Calculated properties

## Y2TaNbO8 [C222], +1.2% axial strain in the [001] direction
PET-MAD-S 1.6+D3(BJ) (machine-learned potential) results
volume per atom: 14.6 Å³ per atom

## In2SeS, 2D sheet
PBEsol+SOC results
remark: doubtful
E_vac − E_CBM: 4.50 eV

## α-stannous pyrophosphate [P21/c]
DFT (LDA) results
theoretical VBM–CBM gap: 3.23 eV

## rutile germanium dioxide
r2SCAN+D3(BJ)-ATM results
lowest Γ-point phonon frequency excluding acoustic modes (imaginary reported as negative): 165.1 cm⁻¹
average ε∞: 3.991
n∞ (orientational average): 1.998
measured: electronic permittivity = 4.4 (along c), refractive index = 2.05 (tetragonal, rutile)

## CaAgNiF6 [P-31c]
PBE+U results
maximum local spin moment: 1.840 μ_B

## Sn2Re2S7Se [P3m1]
DFT-PBE results
remark: doubtful: it includes the strain energy of another functional's geometry
heat of formation: -0.06 eV atom⁻¹

## Ga2O2Se [I4/mmm]
DFT-PBE results
average DOS within approximately ±0.2 eV of the Fermi level: 0.201 states/eV per atom

## LiGaS2 [P-3m1], -3% biaxial strain in the (0001) plane
DFT-PBEsol results
unit-cell parameter a: 3.410 Å
unit-cell edge length c: 6.099 Å
D_calc: 3.807 g/cm^3
mean nearest-neighbour distance: 2.456 Å
minimum first-shell coordination distance d_min of S: 2.420 Å
maximum distance from S to its first-shell neighbors: 2.563 Å
measured: unstrained LiGaS2 (Pna21): density = 2.94 g/cm³ (calculated X-ray density)

## Ca4SbAs [I4mm]
MACE-MPA-0 (machine-learned potential) results
lowest Γ-point phonon frequency excluding acoustic modes (imaginary reported as negative): 73.86 cm⁻¹

## BaVGe2O7 [Cmcm]
DFT-r2SCAN results
net magnetization: 0.09 Bohr magnetons per atom

## BiSb2Se3 [P3m1], using the BiSb2Te3 cell parameters
DFT (LDA) results
remark: doubtful
average DOS within approximately ±0.4 eV of the Fermi level: 0.152 states/eV per atom

## siderite (iron carbonate)
SevenNet-l3i5 (machine-learned potential) results
remark: not the ground state
volume per atom: 10.2 Å³ per atom
measured: volume = 9.75 Å³/atom (diffraction)